Calculated properties

## D024 HfPd3
PET-OMAD-S (machine-learned potential) results
cell volume per atom: 15 Å³/atom
expt.: volume = 15.57 Å³/atom (diffraction)

## trigonal In6PAs3Sb2 (P3m1), As_i^{×}, 36-atom supercell
DFT (LDA) results
density of electronic states g(E) within roughly 0.4 eV on either side of the Fermi level: 0.434 states/eV per atom

## beta-tin silicon (I4_1/amd), Pb_Si, substitution level 1/32
vdW-DF-cx results
density of electronic states g(E) within roughly 0.4 eV on either side of the Fermi level: 0.353 states/eV per atom

## monoclinic NiCu6 (C2/m), (100) face, thickness t = 4.1 Å
DFT-r2SCAN results
E_vac − E_F: 4.7 eV

## cinnabar HgTe (P3121), In substituting for Hg, 1 in 12
DFT-PBE results
a-axis lattice constant: 4.673 Å
unit cell dimension c: 10.60 Å
lattice volume change on a per-atom basis: -2.019 %

## orthorhombic MoGeSi (Fdd2), (010) face, thickness t = 11.0 Å
DFT-r2SCAN results
density of electronic states g(E) within roughly 0.2 eV on either side of the Fermi level: 0.558 states/eV per atom

## orthorhombic In2AlGa5 (Fmmm)
DFT-PBE results
cell volume per atom: 21 Å³/atom

## ferroelectric lithium tantalate
DFT-PBE results
elastic modulus C44: 81.06 GPa
Poisson's ratio ν_H in the Hill approximation: 0.223
polycrystalline longitudinal sound velocity: 5.636 km s⁻¹
polycrystalline shear wave velocity: 3.365 km s⁻¹
Debye temperature from elastic wave velocities: 501.1 K
expt.: C44 = 94 GPa (single crystal, 298 K), Poisson's ratio = 0.207 (trigonal, 298 K, Hill average of single-crystal elastic constants), longitudinal speed of sound = 6.19 km/s, transverse speed of sound = 3.514 km/s (trigonal, 298 K, Hill average of measured adiabatic single-crystal elastic constants), Debye temperature = 527.6 K (trigonal, 298 K, from elastic constants, Hill average of single-crystal elastic constants)

## cubic BaSrZnTeO6 (F-43m)
DFT-PBE results
remark: doubtful: the cell and its end members may not have kept one structure
Ba2ZnTeO6–Sr2ZnTeO6 mixing energy (Fm-3m endmembers as reference): 6.396 meV atom⁻¹

## GeSi3C3Sn (Cm)
DFT (LDA) results
density of electronic states g(E) within roughly 0.4 eV on either side of the Fermi level: 0.094 states/eV per atom

## HfTaNbC3 (I4mm), (110) surface, 9.0 Å film
PET-OMat-S (machine-learned potential) results
E_surf: 1.3 J/m^2

## orthorhombic Ga2AlAsSb2 (Imm2), (100) face, thickness t = 4.3 Å
HSE06@PBE results
calculated VBM–CBM gap: 1.4 eV

## tetragonal HfTi3 (P4/mmm), (110) face, thickness t = 6.4 Å
r2SCAN+SOC results
remark: doubtful: it includes the strain energy of another functional's geometry
E_surf: 1.7 J/m^2

## NaCl-type cadmium sulphide, Zn_Cd, substitution level 1/16
DFT-PBEsol results
calculated occupied-unoccupied gap: 0.111 eV

## antifluorite Li2S (Fm-3m)
PBE0@PBE results
calculated maximum gap around the Fermi energy: 4.992 eV
calculated occupied-unoccupied gap: 4.992 eV

## silicon dioxide, (001) thin film, ~8 Å thick
DFT-PBE results
ionization potential (IP): 6.8 eV

## monoclinic zinc metastannate (C2/m)
DFT-PBE results
cell volume per atom: 13 Å³/atom

## trigonal W2SeTe3 (P3m1), I_Te (site 3 of 3), substitution level 1/12
DFT (LDA) results
remark: doubtful: it includes the strain energy of another functional's geometry
ΔE_sub: 0.3 eV

## Mo3S4Se2, As substituting for S (site 4 of 4) in a sheet, 1 in 12
GFN1-xTB (tight binding) results
calculated maximum gap around the Fermi energy: 1.255 eV
calculated occupied-unoccupied gap: 0.000 eV

## Si3Ge3N8 (Pm)
DFT-PBE results
crystal density: 4.220 g/cm^3
average nearest-neighbor distance ⟨d_NN⟩: 1.773 Å
a-axis lattice constant: 7.879 Å
lattice parameter b: 3.017 Å
unit cell dimension c: 7.886 Å
β (conventional cell): 119.6 degrees

## monoclinic PtPdSe4 (P2_1/c), (010) face, thickness t = 11.8 Å
DFT-PBE results
ionization potential (IP): 4.5 eV

## PbSnS2 (Amm2), (010) surface, 4.1 Å film
HSE06@PBE results
electron affinity: 3.4 eV

## tetragonal Ca4SiGe (P4/mmm), Bi_Ge, substitution level 1/4
DFT-PBEsol results
a-axis lattice constant: 5.055 Å
unit cell dimension c: 7.155 Å
mean dopant-site bond length (CN = 8): 3.249 Å
lattice volume change on a per-atom basis: 1.614 %

## L12 TaCo3 (Pm-3m)
SevenNet-0 (machine-learned potential) results
cell volume per atom: 12 Å³/atom
expt.: volume = 12.36 Å³/atom (diffraction)

## rhombohedral Li2BiNbO6 (R-3), (11-20) face, thickness t = 7.9 Å
BLYP results
ionization potential (IP): 6.8 eV

## rhombohedral WMoC (R3m)
PET-OMat-S (machine-learned potential) results
Hill shear modulus: 108.5 GPa
E_VRH: 288.4 GPa
elastic modulus C11: 434.6 GPa
elastic modulus C12: 165.9 GPa
elastic modulus C13: 216.9 GPa
elastic modulus C33: 480.6 GPa

## orthorhombic CdHgMgTe3 (Imm2)
DFT-PBEsol results
remark: doubtful: it relaxed to a cell whose proportions differ from the given one's by over 8%
cell volume per atom: 34 Å³/atom

## trigonal CdZn5S6 (P3m1), V_Zn^{×} (site 3 of 5), 36-atom supercell, referenced to the pure elements
PET-OMat-S (machine-learned potential) results
ΔE_f: 3.8 eV

## Ga4AsP3 (P-43m)
PBE+D3 results
Hill shear modulus: 49.52 GPa
E_VRH: 122.6 GPa
GaAs–GaP mixing energy (F-43m endmembers as reference): 5.845 meV atom⁻¹
Poisson's ratio ν_H in the Hill approximation: 0.238
hardness (Vickers, empirical estimate): 7.477 GPa
polycrystalline longitudinal sound velocity: 5.779 km s⁻¹

## rhombohedral In2PAs (R3m), (11-20) face, thickness t = 6.3 Å
DFT (LDA) results
electron affinity: 4.7 eV

## tetragonal ScGaAl2P4 (P4/mmm), V_P^{×} (next to 4 Al, 1 Ga and 1 Sc), (001)-oriented, in-plane biaxial strain of +3%, supercell size 32 atoms
vdW-DF-cx results
density of electronic states g(E) within roughly 0.4 eV on either side of the Fermi level: 0.245 states/eV per atom

## rhombohedral InGaTe2 (R-3m), (11-20) face, thickness t = 4.3 Å
PET-MAD-S 1.6 (machine-learned potential) results
E_surf: 0.1 J/m^2